LiFeCrF6 (P42nm) by a test of r2SCAN+U's magnetic order (no splitting calculated) -> average altermagnetic spin splitting (HSE06) 0.000 eV
Be10O7N2 (R3m) by PBE -> density 2.87 g/cm3, energy above the convex hull of competing phases 24 meV per atom, E_coh per atom 5.94 eV/atom
IrTeCl (P3m1) by HSE06 -> calculated Eg 2.2 eV
CsPTeO6 (P312) by r2SCAN+rVV10 -> bulk modulus B 76 GPa
CaNiC2 (Cc) by PBE -> formation enthalpy -0.2 eV/atom
CuAl3Te5 (C222_1) by r2SCAN+rVV10 -> V/N 29 Å³/atom
FrRbGaF5 (Pmmm) by r²SCAN -> formation enthalpy -3.0 eV/atom
Zn2Sc2(CN2)5 (C2/m) by PBE -> density 2.92 g/cm3, energy above the convex hull of competing phases 70 meV per atom, E_coh per atom 5.77 eV/atom
Rb9Ni8O17 (P1) by r2SCAN+U (remark: the magnetic order is undecided) -> net magnetic moment μ 0.2 μB/atom
VO2 (vanadium dioxide) (C2/m) by r2SCAN+U -> maximum on-site magnetic moment 0.99 μB, magnetization 0.40 T, absolute value of the spin polarization at EF 100 %, lowest energy among non-FM spin configurations, referenced to FM 40 meV per magnetic atom
Li3FeN2 (Cm), species: Li by r²SCAN -> energy released on reaction with solid lithium 0.06 eV per Li atom, first-stage gravimetric Li uptake capacity 19.9 %
NiTiSiO5 (Cc) by r2SCAN+U -> V/N 11 Å³/atom
Ni5Co4Se8 (F-43m) by PBE -> bulk modulus B 93 GPa
corundum-type indium sesquioxide, NM calculation by r²SCAN -> V/N 13 Å³/atom [observed: In2O3 (R-3c): volume 12.61 Å³/atom (diffraction)]
NaCuS2 (P4/nmm) by r²SCAN -> net magnetic moment μ 0.0 μB/atom
Rb2YBiS4 (R-3m) by r2SCAN+rVV10 -> bulk modulus 47 GPa, rigidity modulus 28 GPa, Young modulus 69 GPa